DFT results

When Mg2SbCl [P3m1] is calculated with LDA (remark: doubtful), the hole mass (harmonic mean over directions) is 0.240 m_e.
We ran PBEsol on BePbSSe [R3m] (remark: doubtful) and found that its mean electron effective mass is 0.51 m_e.
When trigonal MoVN₂ [P3̄m1, no. 164] is calculated with PBE, the density of states within about 0.2 eV of the Fermi level is 0.491 states/eV per atom and the mean Fermi velocity is 4.798 10⁵ m/s.
When a sheet of Au2SO4 is calculated with BLYP, the mean in-plane Young's modulus of the sheet is 23.05 N/m.
We ran PBEsol on hcp Mg [P63/mmc] (-2% biaxial strain in the (0001) plane) (remark: without LO-TO splitting) and found that its highest zone-center phonon frequency is 258 cm-1. Experiment gives unstrained Mg (hcp, P63/mmc) a highest zone-centre phonon of 7.23 THz (290 K, Γ3+ mode, from force-constant fit to measured phonon data).
We ran SevenNet-0 (machine-learned potential) on Nb2O5 [Cmmm] (+0.8% uniaxial strain along [100]) and found that its energy relative to the unstrained cell is 0.530 meV/atom and its uniaxial stress, positive in tension is 1.487 GPa.
We ran MACE-MPA-0 (machine-learned potential) on Fe4Pd [R-3m] and found that its bulk modulus is 161 GPa.
We ran GFN1-xTB (tight binding) on WMoS2Se2 [Cm] and found that its volume is 18.2 Å³/atom.
We ran WC on Ni2In-type dicobalt germanide (at p = 4 GPa) and found that its density of states within about 0.2 eV of the Fermi level is 1.073 states/eV per atom.
We ran PBEsol on monoclinic Ni₂Fe₅ [C2/m, no. 12] and found that its net magnetic moment is 1.86 μB/atom.
We ran PET-OMat-S (machine-learned potential) on monoclinic CoTi₃Si₄ [Pm, no. 6] and found that its volume is 14.1 Å³/atom.
When GaSb [P4/mmm] (on the lattice of AlSb) is calculated with LDA (remark: without LO-TO splitting), the highest zone-center phonon frequency is 112 cm-1. As measured, unstrained GaSb (zinc blende, F-43m) has a highest zone-centre phonon of 225.6 cm⁻¹ (Raman scattering).
We ran revPBE on tetragonal ZnPdMg₂ [P4/mmm, no. 123] ([001] axis strained uniaxially by +0.5%) and found that its density of states within about 0.2 eV of the Fermi level is 0.312 states/eV per atom, its energy relative to the unstrained cell is 0.092 meV/atom and its uniaxial stress, positive in tension is 0.344 GPa.
When NbReS4 [P-6m2] is calculated with PBE (remark: doubtful: it includes the strain energy of another functional's geometry), the formation energy is -0.73 eV/atom.
When monoclinic NiPt₂CoGe₄ [Pm, no. 6] is calculated with PET-OMat-S (machine-learned potential) (remark: without LO-TO splitting), the highest zone-center phonon frequency is 270 cm-1.
We ran r²SCAN on 15R-SiC [R3m] (-0.5% biaxial strain in the (0001) plane) and found that its lowest optical phonon at the zone centre (negative if imaginary) is 170.5 cm⁻¹, its mean electronic relative permittivity is 6.591, its long-wavelength refractive index (mean over directions) is 2.567 and its birefringence (extraordinary less ordinary index) is 0.051. Experiment gives SiC (15-layer polytype, R3m) a size of the birefringence of 0.0474 (doped, at 584 nm, interference fringes in a prism). Experiment gives unstrained SiC (15R, R3m) an electronic permittivity of 6.52 (in the basal plane, 300 K) and a refractive index of 2.6293 (at 671 nm, in the basal plane).
When Cu3Au-type ZnPt₃ is calculated with RPBE, the density of states within about 0.2 eV of the Fermi level is 0.915 states/eV per atom.
We ran PET-MAD-S 1.6+D3(BJ) (machine-learned potential) on wurtzite GaN [P63mc] and found that its shear modulus (Hill average) is 110.0 GPa, its Young's modulus (Hill average) is 277.1 GPa, its elastic constant C11 is 353.0 GPa, its elastic constant C12 is 130.3 GPa, its elastic constant C13 is 95.08 GPa and its elastic constant C33 is 387.2 GPa. Experimentally, it has a shear modulus of 123 GPa (isotropic average of measured elastic constants), a Young's modulus of 290 GPa, a C11 of 390 GPa (298 K), a C12 of 145 GPa (wurtzite, single crystal, bulk), a C13 of 106 GPa (wurtzite) and a C33 of 400 GPa (298 K).
When FePd [P-6m2] is calculated with PBE, the lattice constant a is 2.725 Å, the lattice constant c is 4.336 Å, the density is 9.661 g/cm³ and the mean distance to the nearest neighbour is 2.679 Å.
We ran HSE06 on cubic MnS₂ (manganese disulfide) [Fd3̄m, no. 227] (in the ferromagnetic phase) and found that its net magnetic moment is 1.00 μB/atom.
When hexagonal Ir₆ReV [P6̄m2, no. 187] ((101̄0) in-plane biaxial strain of -1.5%) is calculated with PET-OMat-S (machine-learned potential), the energy relative to the unstrained cell is 15.74 meV/atom and the mean in-plane stress, positive in tension is -11.95 GPa.
When trigonal Sr₂SiMnO₆ [P3̄m1, no. 164] is calculated with PBEsol (remark: not the ground state; without LO-TO splitting), the highest zone-center phonon frequency is 772 cm-1.
We ran PBEsol on monoclinic Fe₄RbCsAs₄ [C2/m, no. 12] (in the ferromagnetic phase) and found that its lattice constant a is 15.33 Å, its lattice constant b is 3.703 Å, its lattice constant c is 7.403 Å, its density is 6.037 g/cm³, its mean distance to the nearest neighbour is 2.546 Å and its β of the conventional cell is 103.9 °.
We ran PBEsol on tetragonal SnPbCs₂Cl₆ [P4/mmm, no. 123] and found that its formation energy is -1.51 eV/atom.